{"compound": "In24CrSi23O72", "space_group": "C2", "method": "r2SCAN", "formation energy from the elements [eV per atom]": -2.3}
{"compound": "gallium(III) antimonide-I", "measured": "formation enthalpy = -41.9 kJ/mol", "method": "r²SCAN+rVV10", "formation energy from the elements [eV per atom]": -0.2}
{"compound": "Ba5Mg4Au4", "space_group": "C2/m", "method": "r2SCAN", "formation energy from the elements [eV per atom]": -0.5}
{"compound": "YNi4Ge2", "space_group": "P4_2/mnm, No. 136", "method": "r2SCAN", "formation energy from the elements [eV per atom]": -0.5}
{"compound": "SrGaGe2", "space_group": "P-3m1, No. 164", "method": "r²SCAN+rVV10", "formation energy from the elements [eV per atom]": -0.5}
{"compound": "wurtzite cadmium monosulfide", "measured": "formation enthalpy = -149 kJ/mol (give or take 0.021, at 298 K, by oxide melt solution calorimetry)", "method": "r2SCAN", "formation energy from the elements [eV per atom]": -0.8}
{"compound": "Ca7NiMo8O32", "space_group": "P1, No. 1", "method": "r²SCANh", "formation energy from the elements [eV per atom]": -2.6}
{"compound": "CsYSe2", "space_group": "R-3m", "method": "r²SCAN+rVV10", "formation energy from the elements [eV per atom]": -2.0}